DFT results

Formula	Symmetry	System	Method	Mean atomic volume [Å³/atom]	observed
Cs2AgAuS2	P-6m2	-	PBEsol	28.1	-
KCNSe	Pbcm	-	SevenNet-0 (machine-learned potential)	23.8	-
YAuOSe	Cmme	-	PBEsol	18.2	-
C6Cl2N2S4	P21/c	at 8 GPa	r²SCAN+D3(BJ)-ATM	13.1	C6Cl2N2S4 (P21/c) at ambient pressure: volume 16.90 Å³/atom (293 K, diffraction)